Computed values

Compound  Space group  System  Method  Remark  Net moment [μB/atom]  experimental value
TiYAl2O6  P-3m1  +4.5% shear strain between [1-100] and [0001]  WC  -  0.10  -
ZnCoO2  P3m1  (0001) plane strained biaxially by -3%  r2SCAN meta-GGA  not the ground state  0.75  -
tetrataenite (FeNi)  -  uniaxially strained by -0.75% along [001]  revPBE  -  1.64  unstrained FeNi (alloy, Fm-3m): saturation moment per atom = 1.64 μB (magnetic induction)
Al2CuCo  P4/mmm  uniaxially strained by +0.75% along [100]  AM05  -  0.06  -